Task: estimate the HSE06 result for Ni3RuLu2 (R-3m) (-3.6% biaxial strain in the (10-10) plane).
Answer: theoretical band gap 0.00 eV

Task: estimate the HSE06 result for ZrHfO4 (Cmmm) (at 6 GPa).
Answer: theoretical band gap 5.29 eV

Task: estimate the SG4 result for Sn2Cd3ZnSr2Si2 (C2) (on the lattice of Sr2ZnCd3Ge2Si2).
Answer: theoretical band gap 0.00 eV

Task: estimate the AM05 result for Y3Te2Se (P-3m1).
Answer: theoretical band gap 0.00 eV

Q: What does HSE06 give for ZnCdO2 (P-4m2)?
A: The theoretical band gap is 1.25 eV.

Q: What does HSE06 give for AlInZr2 (P4/mmm) (-0.5% biaxial strain in the (100) plane)?
A: The theoretical band gap is 0.00 eV.

Task: estimate the evGW@r2SCAN result for AlIn3P4 (Pmm2) (on the lattice of In3AlAs4).
Answer: theoretical band gap 1.17 eV
As measured, AlIn3P4 (alloy, P63mc) has a band gap of 2.05 eV (nanostructure, 300 K, cathodoluminescence).

Q: What does PBEsol+DMFT give for AlIr2TiY (I-4m2)?
A: The theoretical band gap is 0.00 eV.

Q: What does DD-r2SCANH give for scheelite-type MoBaO4 (+0.8% uniaxial strain along [100])?
A: The theoretical band gap is 7.04 eV.
When unstrained MoBaO4 (scheelite, I41/a) is measured, the optical gap is 4.5 eV (powder, ball-milled 5 h at 500 rpm, crystallite size 24 nm, UV-Vis absorption).

Task: estimate the optB88-vdW result for ScZrN2 (P4/mmm) (-1.5% uniaxial strain along [110]).
Answer: theoretical band gap 0.00 eV

Task: estimate the PBEsol result for SnSiO4 (Cmmm) (-3% biaxial strain in the (001) plane).
Answer: theoretical band gap 2.62 eV

Task: estimate the HSE06+D3(BJ) result for Al5N4 (R-3m).
Answer: theoretical band gap 0.00 eV